Volume: theory against experiment

### C6H5NO2S3 (P21/c)
| source | value | notes |
|---|---|---|
| r2SCAN+rVV10 | 11.88 Å³/atom | calculated |
| measured | 12.37 Å³/atom | 150 K, diffraction |

### Pb7V4O8F18 (P21/c)
| source | value | notes |
|---|---|---|
| r2SCAN meta-GGA | 13.89 Å³/atom | calculated |
| measured | 13.87 Å³/atom | 100 K, diffraction |

### C4H8Cl2CoO2 (C2/c)
| source | value | notes |
|---|---|---|
| r2SCAN+rVV10 | 10.22 Å³/atom | calculated |
| measured | 10.65 Å³/atom | 293 K, diffraction |

### C10H4N2S4 (P21/c)
| source | value | notes |
|---|---|---|
| r2SCAN+rVV10 | 13.47 Å³/atom | calculated |
| measured | 14.19 Å³/atom | 223 K, diffraction |